Calculated properties

r2SCAN+U predicts that Ce<sub>4</sub>MgTi<sub>3</sub>O<sub>12</sub> (cerium magnesium titanium oxide) [No. 2] has a V/N of 12.3 Å³/atom.
r2SCAN gives the Pt-Ga compound Pt<sub>3</sub>Ga<sub>2</sub> [No. 194] a V/N of 16.7 Å³/atom.
r2SCAN+rVV10 predicts that NaTlYCl<sub>5</sub> (sodium thallium yttrium chloride) [No. 15] has a V/N of 29.6 Å³/atom.
r2SCAN predicts that the Sc-Zr-Zn compound Sc<sub>2</sub>ZrZn<sub>6</sub> [No. 191] has a V/N of 17.1 Å³/atom.
r2SCAN gives the Ca-Mg compound Ca<sub>5</sub>Mg [No. 123] a V/N of 39.3 Å³/atom.
r2SCAN gives the Ba-Au-In-Al compound Ba<sub>2</sub>Au<sub>4</sub>In<sub>2</sub>Al [No. 139] a V/N of 26.0 Å³/atom.
r2SCAN gives Na<sub>4</sub>PuMo<sub>4</sub>O<sub>16</sub> (sodium plutonium molybdenum oxide) [No. 88] a V/N of 14.9 Å³/atom.
r2SCAN+rVV10 predicts that K3CdBr5 [I4/mcm] has a V/N of 32.3 Å³/atom.
r2SCAN+rVV10 predicts that RbLiBaCl<sub>4</sub> (rubidium lithium barium chloride) [No. 11] has a V/N of 27.3 Å³/atom.
r2SCAN gives the Rh-Sn compound RhSn<sub>4</sub> [No. 68] a V/N of 23.2 Å³/atom.
r2SCAN+rVV10 predicts that Li2In2Te3S [C2] has a V/N of 29.8 Å³/atom.
r2SCAN gives CsScTe<sub>3</sub>O<sub>8</sub> [No. 2] a V/N of 18.2 Å³/atom.
r2SCAN gives the Ra-Al compound RaAl<sub>4</sub> [No. 139] a V/N of 24.7 Å³/atom.
r2SCAN predicts that La<sub>2</sub>MgRh<sub>5</sub>B<sub>2</sub> (lanthanum magnesium rhodium boride) [No. 127] has a V/N of 15.7 Å³/atom.
r2SCAN predicts that the Ba-Zn-In-Ga compound Ba<sub>2</sub>Zn<sub>4</sub>InGa<sub>3</sub> [No. 115] has a V/N of 22.8 Å³/atom.
Experiment gives C4H7ON (P-1) a volume of 8.64 Å³/atom (296 K, diffraction). r2SCAN+rVV10 predicts that C4H7ON [P-1] has a V/N of 7.7 Å³/atom.